Computed values

According to r2SCAN, ZrSi6CGe6 in R3m has a volume per atom of 20.2 Å³ per atom.

According to r2SCAN, Y3Cu4Ge4 in Immm, #71 has a volume per atom of 17.5 Å³ per atom.

At the r2SCAN level, MgCu2GeSe4 in I-42m, #121 shows a volume per atom of 22.6 Å³ per atom.

At the PET-OMat-S (machine-learned potential) level, Ti2PtSiGe in I4/m, #87 shows a volume per atom of 15.5 Å³ per atom.

At the LDA level, CaZn2O3 in P3m1, #156 shows a volume per atom of 12.9 Å³ per atom.

According to MACE-MPA-0 (machine-learned potential), Co4PtCu4 in I4/mmm, #139 has a volume per atom of 12.1 Å³ per atom.

According to PBEsol, Cd4S3Te in Cmmm has a volume per atom of 21.6 Å³ per atom.

According to PBEsol, FePt6Pd in Pmm2, #25 has a volume per atom of 14.7 Å³ per atom.

At the r2SCAN+rVV10 level, MnRuBr6 in C2/m, #12 shows a volume per atom of 27.2 Å³ per atom.

According to PET-OMAD-S (machine-learned potential), La2PdAs2 in P63/mmc (at 0.5 GPa) has a volume per atom of 24.3 Å³ per atom.

According to PET-MAD-S 1.6 (machine-learned potential), V2Re2Mo3 in C2/m, #12 has a volume per atom of 14.7 Å³ per atom.

At the r2SCAN+D3(BJ) level, C6FI2N3O6 in C2 (+2% uniaxial strain along [001]) shows a volume per atom of 16.3 Å³ per atom.

At the PET-MAD-S 1.6 (machine-learned potential) level, LaZrN2 in R-3m, #166 (ε_biax = +0.75% in the (0001) plane) shows a volume per atom of 14.8 Å³ per atom.

At the AM05 level, AuCu in Pm-3m, #221 (ε_biax = +2.4% in the (001) plane) shows a volume per atom of 14.4 Å³ per atom. Experimentally, unstrained AuCu (P4/mmm) has a volume of 14.39 Å³/atom (diffraction).

At the HSE06 level, SrCaOsH6 in F-43m, #216 shows a volume per atom of 11.4 Å³ per atom.

At the HSE06 level, Hf3Pt in Pm-3n, #223 shows a volume per atom of 19.6 Å³ per atom.

At the MACE-MPA-0 (machine-learned potential) level, UCuC2 in P4/nmm, #129 shows a volume per atom of 11.6 Å³ per atom.

At the CHGNet 0.3.0 (machine-learned potential) level, CaPt2AlSn in P4/nmm (+2% uniaxial strain along [110]) shows a volume per atom of 20.7 Å³ per atom.

At the PBEsol level, TiIn7 in Fm-3m, #225 shows a volume per atom of 23.0 Å³ per atom.

At the HSE06 level, AgNaZnSiTe4 in I-4 shows a volume per atom of 31.7 Å³ per atom.

According to PBEsol, ScW5 in C2/m has a volume per atom of 16.1 Å³ per atom.

At the LDA level, HfFe4Zr in F-43m, #216 (+2% [001] uniaxial strain) shows a volume per atom of 13.1 Å³ per atom.

According to r2SCAN, Mo4IrRhCu2 in P4/mmm, #123 has a volume per atom of 14.1 Å³ per atom.

According to MACE-MPA-0 (machine-learned potential), Fe6Mn5Ni in Immm, #71 has a volume per atom of 11.0 Å³ per atom.